First-principles data

Task: estimate the r2SCAN+rVV10 result for triclinic C₁₂H₂₀N₂O₆ [P1̄].
Answer: atomic volume 8.0 Å3/atom
In the lab, it shows a volume of 8.61 Å³/atom (120 K, diffraction).

Task: estimate the r2SCAN+U result for MnB2S4O16 [P21/c].
Answer: magnitude of C_Q(B) 0.362 MHz and highest ν_NQR(B) 0.187 MHz

Q: What does DFT (r2SCAN) give for orthorhombic Zr₆RuZn₅ intermetallic [Cmmm]?
A: The density of states at the Fermi level is 0.22 per eV per atom.

Task: estimate the DFT (r2SCAN) result for rhombohedral LaRh₂IrAl₄ intermetallic [R3̄m].
Answer: rigidity modulus 69.6 GPa, tensile modulus 175 GPa, Poisson's ratio 0.25, crystal density 7.64 g/cm3, modulus of hydrostatic compression 115 GPa and A_U 0.56

Q: What does r2SCAN+rVV10 give for monoclinic C₈H₈CdN₄S₂ [C2/c]?
A: The elastic constant C11 is 22.9 GPa, the elastic constant C12 is 9.8 GPa, the elastic constant C13 is 22.7 GPa, the elastic constant C22 is 32.2 GPa, the elastic constant C23 is 14.9 GPa and the elastic constant C33 is 44.7 GPa.

Q: What does r2SCAN shifted to the HSE06 gap give for tetragonal barium chromium oxide (BaCrO₄) [I4₁/a]?
A: The photon energy hν at the 1 per micron onset of direct absorption is 4.13 eV, the calculated offset of the absorption onset above the band gap is 0.06 eV, the photon energy hν at the 10 per micron onset of direct absorption is 4.34 eV, the direct contribution to the absorption coefficient at 589 nm is 0.00 per μm and the ideal solar conversion efficiency of a 0.5 micron thick PV cell without phonon-assisted absorption is 0.0 %.

Q: What does r2SCAN+rVV10 give for cubic silver scandium selenide (AgSc₂Se₄) [Fd3̄m]?
A: The elastic constant C11 is 73.1 GPa, the elastic constant C12 is 60.3 GPa and the elastic constant C44 is 16.4 GPa.

Q: What does r2SCAN+rVV10 give for triclinic barium zinc tin fluoride (BaZnSn₂F₈) [P1̄]?
A: The magnitude of C_Q(Zn) is 33.4 MHz, the highest ν_NQR(Zn) is 9.81 MHz, the electric field gradient V_zz at Sn is -19.3 ×10²¹ V/m² and the asymmetry parameter of the electric field gradient at Sn is 0.06.